Simulation summary

Formula & Symmetry & Case & Theory & Remark & Result & experimental value \\
\hline
ZrNbCN & R3m & - & OFR2 & - & DOS within ~0.2 eV of E$_F$ 0.336 states/eV per atom; average Fermi velocity 6.550 10⁵ m/s & - \\
GaAg$_3$ & Pm$\bar{3}$m & +1.6% biaxial strain in the (111) plane, other dimensions held & r²SCAN & - & average nearest-neighbour interatomic distance 2.897 angstrom; minimum first-shell distance around Ga 2.897 angstrom; maximum distance from Ga to its first-shell neighbors 2.928 angstrom & - \\
Ga$_5$PAs$_2$Sb$_2$ & R3m & - & WC & - & computed band-gap energy 0.00 eV & - \\
TiZrGeSi$_3$ & C2 & - & r²SCAN-L & - & computed band-gap energy 0.00 eV & - \\
SnHfV2S8 & P2/m & - & r²SCAN+D3(BJ) & - & V/N 20.2 Å3/atom & - \\
Zn$_4$BeS$_5$ & I$\bar{4}$m2 & -1.2% biaxial strain in the (001) plane & r²SCAN & - & lowest optical phonon frequency at Γ (imaginary shown as negative) 72.15 cm-1; average electronic part of the relative permittivity 5.353; long-wavelength refractive index n$_∞$ averaged over polarisation directions 2.314; birefringence Δn (n$_e$ − n$_o$) 0.034 & - \\
MoNb$_4$ & P$\bar{1}$ & - & HSE12s & - & V/N 17.3 Å3/atom & - \\
Ga$_2$AsP & P$\bar{4}$m2 & 4 + 4 superlattice & PBEsol+D3(BJ) & - & V/N 21.2 Å3/atom & - \\
Ba$_2$TeCl$_2$ & P$\bar{3}$m1 & - & r²SCAN & without LO-TO splitting & highest phonon wavenumber at q = 0 (without LO–TO splitting) 159 cm-1 & - \\
Ca$_5$B$_3$O$_9$F & Cm & +1.5% uniaxial strain along [010] & MACE-MPA-0 (machine-learned potential) & - & strain energy 1.027 meV atom⁻¹; uniaxial normal stress (compression negative) 1.689 GPa & - \\
B2AsN & P-4m2 & +1.5% biaxial strain in the (001) plane & PBEsol & without LO-TO splitting & highest phonon wavenumber at q = 0 (without LO–TO splitting) 824 cm-1 & - \\
HfSnO4 & C2/m & - & rVV10 & - & V/N 14.0 Å3/atom & - \\
Zn$_4$CdMg$_3$S$_8$ & P3m1 & - & HSE06 & - & computed E$_g$ (direct) 2.914 eV & - \\
copper(II) metavanadate & P$\bar{1}$ & - & PBEsol+SOC & - & net magnetization 0.11 μB per atom & - \\
InMgSrLa & F$\bar{4}$3m & - & vdW-DF-cx & doubtful: it includes the strain energy of another functional's geometry & ΔH$_f$ -0.32 eV per atom & - \\
SnZrScN & P6$_3$mc & - & mBEEF & - & DOS within ~0.2 eV of E$_F$ 0.380 states/eV per atom & - \\
Hf3In2Al & P4/mmm & - & r²SCAN & - & c-axis resistivity–mean free path product 33.86 10⁻¹⁶ Ω m² & - \\
Ba$_2$SSe & R$\bar{3}$m & -1.6% uniaxial strain along [0001] & PET-OMAD-S+D3(BJ) (machine-learned potential) & - & strain energy 1.008 meV atom⁻¹; uniaxial normal stress (compression negative) -0.604 GPa & - \\
NbLaBa$_2$O$_6$ & C2/m & - & r²SCAN+D3(BJ)-ATM & - & low-frequency dielectric constant 45.1 & static permittivity = 45 (Hakki-Coleman resonator) \\
PdPt$_3$ & I4/mmm & - & EAM (force field) & without LO-TO splitting & highest phonon wavenumber at q = 0 (without LO–TO splitting) 184 cm-1 & - \\
B2 RuAl & Pm-3m & -3.6% uniaxial strain along [001] & HSE06 & - & DOS within ~0.2 eV of E$_F$ 0.578 states/eV per atom; average Fermi velocity 7.160 10⁵ m/s & - \\
mercury(I) nitrite & P2$_1$/c & at 3 GPa & rVV10 & without LO-TO splitting & highest phonon wavenumber at q = 0 (without LO–TO splitting) 1356 cm-1 & - \\
B2NP & R3m & - & r²SCAN & - & lowest optical phonon frequency at Γ (imaginary shown as negative) 307.5 cm-1 & - \\
Na$_2$KCsSe$_2$ & P4mm & - & r²SCAN & - & V/N 31.6 Å3/atom & - \\